1. Th$_2$Cu$_3$K$_3$S$_7$ (Cmcm): DFT-LDA theoretical least direct gap 1.23 eV [experiment: optical gap 2.49 eV (at an unstated temperature, by optical spectroscopy)]
2. CsGeB3O7 (Pna21): PBE0 theoretical least direct gap 7.40 eV [experiment: band gap 5.76 eV]
3. SnCs$_2$I$_6$ (Fm$\bar{3}$m): r²SCANh theoretical least direct gap 1.03 eV
4. cubic SnCsCl$_3$, at the r2SCAN+rVV10 geometry: QSGW with the vertex theoretical least direct gap 2.27 eV [experiment: band gap 2.83 eV (cubic perovskite, powder, 300 K, UV-visible diffuse reflectance)]
5. NaB$_{15}$ (Imma), structure relaxed at the r²SCAN level: HISS theoretical least direct gap 0.80 eV
6. BaCuTeF (P4/nmm), on the r2SCAN structure: LAK theoretical least direct gap 1.29 eV [experiment: band gap 2.3 eV (298 K, bulk sample)]
7. BaTm2ZnO5 (Pnma): B3LYP (remark: 4f levels left out) theoretical least direct gap 5.11 eV
8. Nb$_2$Co$_4$O$_9$ (P$\bar{3}$c1): r²SCAN+U theoretical least direct gap 2.58 eV
9. Ag2CrO4 (Pnma): HSE06+D3 (remark: D3 may have made this false) theoretical least direct gap 2.84 eV
10. CdCeCsSe$_3$ (Cmcm): rev-vdW-DF2 theoretical least direct gap 0.18 eV [experiment: band gap 2.4 eV (orthorhombic)]
11. SrGa2S4 (Fddd), on the r2SCAN structure: G₀W₀@r²SCAN, plus r²SCAN's shift by spin-orbit coupling theoretical least direct gap 4.66 eV
12. Sb5O7I (P21/c), on the r2SCAN+rVV10 structure: LC-ωPBE theoretical least direct gap 8.39 eV [experiment: optical gap 3.3 eV (2MC, single crystal, 298 K, optical absorption edge)]
13. α-MoO3 (Pnma): HSE06+D3 (remark: D3 may have made this false) theoretical least direct gap 4.41 eV [experiment: MoO3 (orthorhombic alpha-MoO3, Pnma): smallest direct gap 3.2 eV (nanostructure, diffuse reflectance spectroscopy)]
14. InBa$_2$SbSe$_5$ (Cmc2$_1$): HSE06 hybrid DFT theoretical least direct gap 2.06 eV
15. InYBa$_2$Se$_5$ (Cmc2$_1$): SCAN theoretical least direct gap 1.56 eV [experiment: band gap 2.31 eV (powder, diffuse reflectance)]
16. Cd$_2$SiO$_4$ (Fddd): HSEsol theoretical least direct gap 3.35 eV
17. Ag$_2$NbS$_8$P$_2$ (Pnma): HSE06 hybrid DFT theoretical least direct gap 2.74 eV
18. AuRbCl$_4$ (C2/c), at the r2SCAN+rVV10 geometry: HSE06 with spin-orbit coupling theoretical least direct gap 3.15 eV
19. Zn$_2$P$_2$S$_6$ (C2/m): HSE06+D3 theoretical least direct gap 3.52 eV
20. zero-dimensional perovskite PbCs$_4$Br$_6$, at the r2SCAN+rVV10 geometry: LC-ωPBE theoretical least direct gap 9.42 eV [experiment: optical gap 3.94 eV (single crystal, 295 K, optical absorption)]
21. P2Se5 (P21/c): r²SCAN+D3 theoretical least direct gap 1.37 eV
22. BaSm2ZnO5 (Pnma): HSE06+D3 (remark: 4f levels left out) theoretical least direct gap 4.59 eV
23. CrPbO$_4$ (P2$_1$/c): RPBE (remark: it relaxed far from the starting structure) theoretical least direct gap 2.18 eV [experiment: band gap 2.3 eV (monazite, monoclinic P21/n, optical absorption)]
24. stibnite Sb2S3 (Pnma), on the r2SCAN+rVV10 structure: B3LYP theoretical least direct gap 2.42 eV [experiment: smallest direct gap 1.72 eV (single crystal, optical absorption)]